Calculated properties

- Sc2InN3 [Immm], at 5 GPa: DFT (LDA) volume 11.2 Å³ per atom
- KAuH2 [Immm]: vdW-DF-cx volume 18.3 Å³ per atom
- InAl3P2As2 [R3m, No. 160], +1% (0001) biaxial strain: r²SCAN-L volume 23.2 Å³ per atom
- BaSrZnAs2 [Cmc21]: PET-OMat-S (machine-learned potential) volume 29.6 Å³ per atom
- BaZrWO6 [P312, No. 149]: hybrid DFT (HSE06) volume 15.9 Å³ per atom
- CdHgZn3S5 [R3m]: r²SCAN+D3(BJ)-ATM+SOC volume 21.6 Å³ per atom
- Mo6AlGe [Pm-3, No. 200]: PET-OMAD-S (machine-learned potential) volume 14.8 Å³ per atom
- Si4Sn3Ge [P1, No. 1]: GFN1-xTB (tight binding) volume 25.6 Å³ per atom
- Ga5P2As3 [I-4m2]: TM volume 21.5 Å³ per atom
- NiCu5 [P2/m, No. 10]: PET-OMat-S (machine-learned potential) volume 11.6 Å³ per atom
- L12 CrNi3 [Pm-3m]: DFT (r2SCAN) volume 11.0 Å³ per atom
- Mo4S3Se2Te3 [P3m1, No. 156]: rVV10 volume 22.1 Å³ per atom
- BaTi2P2 [I4/mmm, No. 139]: hybrid DFT (HSE06) volume 21.9 Å³ per atom
- CaZn7S5Se3 [P3m1]: PET-OMat-S+D3(BJ) (machine-learned potential) volume 21.7 Å³ per atom
- Sr2Mg2SiGe [P4mm, No. 99]: WC volume 25.5 Å³ per atom
- Mo2CuAl [P4/mmm, No. 123]: DFT (r2SCAN) volume 14.4 Å³ per atom
- Zr3Al3Si2C4 [P-3m1, No. 164]: PET-OMat-S (machine-learned potential) volume 13.7 Å³ per atom
- IrGe [Pnma, No. 62]: BEEF-vdW volume 16.2 Å³ per atom; vs experimental value: volume = 15.37 Å³/atom (diffraction)
- BeZn4S3Te2 [R3m, No. 160], -2% (10-10) biaxial strain: DFT (PBEsol) volume 21.1 Å³ per atom
- NaCl-type YP: DFT (PBEsol) volume 22.0 Å³ per atom; vs experimental value: volume = 22.69 Å³/atom (diffraction)
- NbAgRu [P63/mmc, No. 194]: r²SCAN-L volume 16.4 Å³ per atom
- ScAg5 [P-62m, No. 189]: DFT (PBEsol) volume 17.3 Å³ per atom
- Sc2MoAl2Ga [C2/m, No. 12]: SCAN+rVV10 volume 17.7 Å³ per atom
- PbSn4Se5 [C2/m, No. 12]: PET-MAD-S 1.6 (machine-learned potential) volume 27.9 Å³ per atom
- Sn3PbS3Se [Pmmm]: DFT (PBEsol) volume 24.7 Å³ per atom
- AlPd2 [I4/mmm]: r²SCAN+SOC volume 14.4 Å³ per atom
- fluorite-type MgH2: DFT (LDA) volume 8.5 Å³ per atom; vs experimental value: MgH2 (P42/mnm): volume = 10.27 Å³/atom (diffraction)
- MgCdZn3Te5 [R3m, No. 160]: PET-OMat-S+D3(BJ) (machine-learned potential) volume 30.4 Å³ per atom
- HfIr2Ga [I4/mmm, No. 139]: MACE-MPA-0 (machine-learned potential) volume 15.7 Å³ per atom
- MgZr4Cu [P4/mmm, No. 123]: DFT (LDA) volume 19.9 Å³ per atom
- Hf2Pt3 [I4/mmm]: DFT (PBEsol) volume 17.3 Å³ per atom
- GaAlAsSb [P3m1, No. 156]: PET-OMAD-S (machine-learned potential) volume 25.6 Å³ per atom